PBEsol+DMFT gives CsRhS2 (R3m) a largest lasting magnetic moment of any d shell in the paramagnetic regime of 0.023 Bohr magnetons and a largest unscreened (instantaneous) d-shell local moment of 1.170 Bohr magnetons. r²SCAN gives Ni₆Fe (R3̄m, #166) a V/N of 10.7 Å³/atom. r²SCAN predicts that SnRh₂Ba (R3̄m, #166) has an a-axis lattice constant of 4.579 Å, a crystal density of 7.558 g/cm3, a mean nearest-neighbor separation of 2.786 Å and a closest interatomic contact involving rhodium of 2.666 Å. mBEEF predicts that Ca2TiO4 (P4122) (+1% uniaxial strain along [001]) has a calculated lowest direct bandgap of 3.798 eV. PET-OMat-S+D3(BJ) (machine-learned potential) predicts that Bi4Sb2S9 (Cm) has a lowest optical phonon frequency at Γ (imaginary shown as negative) of 44.00 1/cm. GGA-PBEsol gives MnZnGe (P4/nmm, #129) (remark: not the ground state) a density of states N(E) averaged over approximately E_F ± 0.2 eV of 0.576 states/eV per atom, an electron spin polarization in an energy window around E_F of -15.41 %, a polycrystalline shear modulus in the Voigt-Reuss-Hill approximation of 53.16 GPa, an isotropic Young's modulus in the Voigt–Reuss–Hill (VRH) scheme of 139.1 GPa, an elastic stiffness coefficient c11 of 178.4 GPa and an elastic stiffness coefficient c12 of 92.78 GPa. LAK predicts that SrLa2NbO6 (R-3) has a density of states N(E) averaged over approximately E_F ± 0.2 eV of 0.487 states/eV per atom. HSE gives Ni₂CrS₄ (P1̄, #2) (on the lattice of CrV2S4) a density of states N(E) averaged over approximately E_F ± 0.4 eV of 0.201 states/eV per atom, an electron spin polarization in an energy window around E_F of 95.61 % and a maximum local spin moment of 2.917 Bohr magnetons. SevenNet-0+D3(BJ) (machine-learned potential) predicts that CSe2 (P42/mnm) has a V/N of 31.2 Å³/atom. r²SCAN predicts that Sc4SnSe3 (Cmmm) has a density of states N(E) averaged over approximately E_F ± 0.2 eV of 0.452 states/eV per atom. GGA-PBEsol gives CuCo₃Cr₂ (P4/mmm, #123) a ΔH_f of 0.08 eV/atom. LDA predicts that HgRb₂Cs₂Sb₂ (R3̄m, #166) has a bulk modulus of 16 GPa. TASK predicts that SnHgAg₂Te₄ (Amm2, #38) has a density of states N(E) averaged over approximately E_F ± 0.4 eV of 0.252 states/eV per atom. r²SCAN gives PbTiSn₂O₆ (P4mm, #99) a m_h* (harmonic average over directions) of 0.561 m_0. HSE predicts that TaNbB4 (Pmmm) (remark: doubtful) has a density of states N(E) averaged over approximately E_F ± 0.4 eV of 0.271 states/eV per atom. HSE gives Sr₂SH₂ (P3̄m1, #164) (+2.25% shear strain between [1-100] and [0001]) a calculated lowest direct bandgap of 4.081 eV, a median energy of optical excitations of 7.894 eV, an E_strain of 1.089 meV/atom and a τ_shear of 0.732 GPa. HSE12 gives W₆TaHf₂ (C2/m, #12) (on the lattice of Ti2TaW6) a density of states N(E) averaged over approximately E_F ± 0.2 eV of 0.521 states/eV per atom. OFR2 predicts that ZnNiRhTa (I4̄m2, #119) (on the lattice of TaRhPtZn) has a total magnetic moment per atom of 0.00 Bohr magnetons per atom. As measured, C5H7N11O6 (P-1) has a = 6.843, b = 7.191, c = 12.012 Å (single crystal, 150 K, single-crystal X-ray diffraction, on the paper's own axes). r2SCAN+D3(BJ) gives C₅H₇N₁₁O₆ (P1̄, #2) (at 1 GPa) an a-axis lattice constant of 6.572 Å, a lattice constant b of 7.072 Å, a c of 11.79 Å, a crystal density of 1.969 g/cm3, a mean nearest-neighbor separation of 1.173 Å and a min. O–1NN distance of 1.220 Å. PET-OMat-S (machine-learned potential) gives AlCo₃MoNb₃ (P6̄m2, #187) a V/N of 14.9 Å³/atom. r²SCAN gives Co5GaC2 (Immm) (+1% biaxial strain in the (001) plane) (remark: doubtful: it relaxed to a cell whose proportions differ from the given one's by over 8%) a total magnetic moment per atom of 0.00 Bohr magnetons per atom. HSE predicts that SnInCu₂ (Pmc2₁, #26) (remark: doubtful: it includes the strain energy of another functional's geometry) has a ΔH_f of 0.01 eV/atom. vdW-DF-cx gives In₃LuSr₂O₈ (R3̄m, #166) a calculated E_g of 1.85 eV. As measured, ScB12 (phase not stated) at ambient pressure has a band gap of 0 eV (a metal, no gap). HSE predicts that cubic ScB₁₂ (at 1.5 GPa) has a calculated E_g of 0.00 eV. LDA predicts that AlSc₃ (Pm3̄m, #221) has a bulk modulus of 69 GPa. In the lab, BaGe2 (I41/amd) shows a volume of 27.93 Å³/atom (diffraction). MACE-MPA-0 (machine-learned potential) predicts that BaGe₂ (I4/mmm, #139) has a V/N of 26.3 Å³/atom. WC predicts that Al₃InAs₃P (Amm2, #38) has a median energy of optical excitations of 4.115 eV. GGA-PBEsol predicts that TiTa (Pmmn) has a bulk modulus of 155 GPa. WC gives AlCo₃Ti₂ (R3̄m, #166) a ΔH_f of -0.43 eV/atom. Experimentally, Se (P3221) has a volume of 27.26 Å³/atom (diffraction). LDA gives gray selenium (Se) a V/N of 23.1 Å³/atom. WC gives In₄SrBaO₈ (P3̄1m, #162) an electron band mass of 0.26 m_0. r2SCAN-L predicts that Sn₄AgAu (C2/m, #12) (remark: doubtful: it includes the strain energy of another functional's geometry) has a total energy with respect to the Imma structure of -15.18 meV/atom.